{"compound": "Ba6Br2I3Sb", "space_group": "#12", "method": "r2SCAN+rVV10", "volume [Å³ per atom]": 40.0}
{"compound": "AsCl2Rb5Se4", "space_group": "#38", "method": "r2SCAN+rVV10", "hole effective mass along the b axis [m₀]": 1.4, "hole effective mass along [001] [m₀]": 1.8}
{"compound": "N2O11Sr2Ti6", "space_group": "#8", "method": "DFT (r2SCAN)", "elastic tensor component C44 [GPa]": 80.4, "elastic tensor component C55 [GPa]": 49.2, "elastic tensor component C66 [GPa]": 59.9, "elastic tensor component C15 [GPa]": 4.5, "elastic tensor component C25 [GPa]": 5.1, "elastic tensor component C35 [GPa]": 20.7}
{"compound": "Pd2S4U", "space_group": "#88", "method": "DFT (r2SCAN)", "m_e* [m₀]": 11.00}
{"compound": "C4H12N6O3", "space_group": "#2", "method": "r2SCAN+rVV10", "mean Bader atomic volume of carbon [Å³]": 6.7, "mean Bader atomic volume of hydrogen [Å³]": 4.5, "mean Bader atomic volume of oxygen [Å³]": 15.8, "mean Bader atomic volume of nitrogen [Å³]": 13.5}
{"compound": "Y2RhCuGa4", "space_group": "Amm2", "method": "DFT (r2SCAN)", "mean Bader atomic volume of yttrium [Å³]": 15.4, "mean Bader atomic volume of rhodium [Å³]": 21.6, "mean Bader atomic volume of copper [Å³]": 16.7, "mean Bader atomic volume of gallium [Å³]": 18.4}
{"compound": "C8H13NO2", "space_group": "#4", "experiment": "volume = 8.90 Å³/atom (193 K, diffraction)", "method": "r2SCAN+rVV10", "volume [Å³ per atom]": 8.2}
{"compound": "La4CoPd", "space_group": "C2/c", "method": "DFT (r2SCAN)", "volume [Å³ per atom]": 28.6}
{"compound": "CaAl2SiO6", "space_group": "P21/c", "method": "r2SCAN with spin–orbit coupling", "E_g (r2SCAN+SOC) [eV]": 5.24}
{"compound": "AuMgZn4", "space_group": "#216", "method": "DFT (r2SCAN)", "minimum Zn–Zn interatomic distance [angstrom]": 2.52, "shortest Au–Zn bond length [angstrom]": 2.96, "shortest Mg–Zn bond length [angstrom]": 2.96}
{"compound": "C18H17ClFNOS", "space_group": "P21", "method": "r2SCAN+rVV10", "hole effective mass along the b axis [m₀]": 7.2, "hole mass along the a-axis [m₀]": 17}
{"compound": "Al2Ba3Sb4", "space_group": "#62", "method": "r2SCAN+rVV10", "slope of E_g versus pressure [meV/GPa]": -28.4, "theoretical dE_g/d ln V [eV]": 0.92, "theoretical direct-gap volume deformation potential a_V [eV]": 1.10, "inverse volume compressibility [GPa]": 32.5}